Computed values

Formula & Space group & Functional & Theoretical band gap [eV] & experiment \\
\hline
Ruddlesden-Popper SrLa$_{2}$Al$_{2}$O$_{7}$ & I4/mmm, no. 139 & r2SCAN & 3.3 & - \\
rhombohedral CsScHf$_{3}$Zr$_{8}$N$_{16}$ & R3m, no. 160 & r2SCAN & 2.1 & - \\
TiTa3Fe4Sb4 & P-43m & r2SCAN & 0.0 & - \\
rhombohedral ZrTa$_{3}$Re$_{4}$ & R3m, no. 160 & r2SCAN & 0.0 & - \\
tetragonal Ca$_{2}$Mg$_{2}$Hf$_{3}$ZrO$_{12}$ & P4$_{1}$, no. 76 & r2SCAN & 4.8 & - \\
cubic Sc$_{3}$Bi & Pm$\bar{3}$m, no. 221 & r²SCAN+rVV10 & 0.0 & - \\
rhombohedral La$_{2}$NBr & R$\bar{3}$m, no. 166 & r²SCAN+rVV10 & 0.0 & - \\
tetragonal Mn$_{3}$Fe$_{3}$Co$_{2}$Ni$_{4}$ & P4/mmm, no. 123 & r2SCAN & 0.0 & - \\
cubic Ca$_{8}$TeS$_{7}$ & Fm$\bar{3}$m, no. 225 & DD-r²SCANH with spin-orbit coupling & 3.6 & - \\
cubic CsMgNbO$_{4}$ & F$\bar{4}$3m, no. 216 & G0W0 with spin-orbit coupling & 6.7 & - \\
hexagonal TiV$_{3}$Os$_{3}$C$_{2}$ & P6$_{3}$mc, no. 186 & r2SCAN & 0.0 & - \\
SrCuSF & P4/nmm & r2SCAN & 2.0 & band gap = 3.1 eV \\
WC-type VN & P-6m2 & r2SCAN & 0.0 & VN (NaCl type, Fm-3m): band gap = 0 eV (a metal, no gap) \\
CsRb2YNb2O8 & P-3m1 & G0W0 with spin-orbit coupling & 6.9 & - \\
tetragonal Sc$_{2}$InSbTe$_{2}$ & P$\bar{4}$m2, no. 115 & PBEsol & 0.0 & - \\
trigonal SrCu$_{2}$SiS$_{4}$ & P3$_{1}$21, no. 152 & DD-r²SCANH with spin-orbit coupling & 3.5 & band gap = 3.04 eV (powder, 295 K, diffuse reflectance) \\
tetragonal Cd$_{16}$O$_{3}$S$_{13}$ & P$\bar{4}$m2, no. 115 & HSE06 & 1.5 & - \\
monoclinic BeB$_{12}$N$_{2}$ & C2/c, no. 15 & r²SCAN+rVV10 & 2.8 & - \\
hexagonal CoRu$_{7}$ & P$\bar{6}$m2, no. 187 & r2SCAN & 0.0 & - \\
eta-Ti$_{3}$N$_{2}$ & - & rev-vdW-DF2 & 0.0 & - \\
hexagonal Zr$_{2}$Ta$_{2}$SiB$_{6}$ & P$\bar{6}$m2, no. 187 & r2SCAN & 0.0 & - \\
TiTaV3Al2C3 & R3m & r2SCAN & 0.0 & - \\
orthorhombic BiMgZnInO$_{6}$ & Pna2$_{1}$, no. 33 & HSE06 & 2.2 & - \\
Sc5Hf6B10C6 & P-3m1 & r²SCAN+rVV10 & 0.0 & - \\